Calculated properties

* BiSbTe3, free-standing 2D crystal: BLYP EA 4.2 eV
* scandium yttrium indium oxide (Sc2YInO6) [R3, #146]: PET-OMAD-S (machine-learned potential) volume 12 Å3/atom
* magnesium chromium oxide (MgCr2O4) [I4_1/amd, #141], +3% biaxial strain in the (001) plane: r2SCAN meta-GGA theoretical E_g 2.4 eV [experiment: MgCr2O4 (Fd-3m): band gap 3.47 eV (nanostructure, UV-vis absorbance)]
* copper zinc oxide (CuZnO2) [Ima2, #46]: DFT (PBE) DOS near E_F (about ±0.4 eV) 0.686 states/eV per atom, near-E_F spin polarization -22.15 %, highest spin magnetic moment among all atomic sites 0.318 μ_B, ΔE vs. P-4m2 order -5.875 meV per atom
* tungsten sulfide (WS2) [P6_3/mmc, #194], +1.2% uniaxial strain along [11-20]: PBE+D3(BJ) theoretical E_g^dir 1.767 eV [experiment: unstrained WS2 (P63/mmc): smallest direct gap 1.97 eV (spectroscopic ellipsometry)]
* β-MoSi2 [P6222]: SevenNet-l3i5 (machine-learned potential) lowest q = 0 optical phonon frequency ν_opt (minus sign if imaginary) 111.1 cm-1
* MgNb3 [Pm-3n], +2% biaxial strain in the (001) plane: r2SCAN meta-GGA DOS near E_F (about ±0.2 eV) 1.147 states/eV per atom
* Mg4Se3S [Pm-3m]: DFT (PBEsol) volume 20 Å3/atom
* magnesium cadmium zinc sulfide (MgCdZn2S4) [Cm, #8]: SevenNet-0 (machine-learned potential) incompressibility 60 GPa
* lithium aluminum sulfide (LiAlS2) [P3m1, #156], +3% biaxial strain in the (0001) plane, other dimensions held: HSE06 hybrid DFT theoretical E_g 2.4 eV
* YScInN3 [Imm2]: MACE-MPA-0+D3(BJ) (machine-learned potential) volume 13 Å3/atom
* titanium platinum selenide (Ti2Pt3Se10) [P-3m1, #164], +2.4% biaxial strain in the (0001) plane, other dimensions held: PBE+D3(BJ) (remark: doubtful) DOS near E_F (about ±0.4 eV) 0.318 states/eV per atom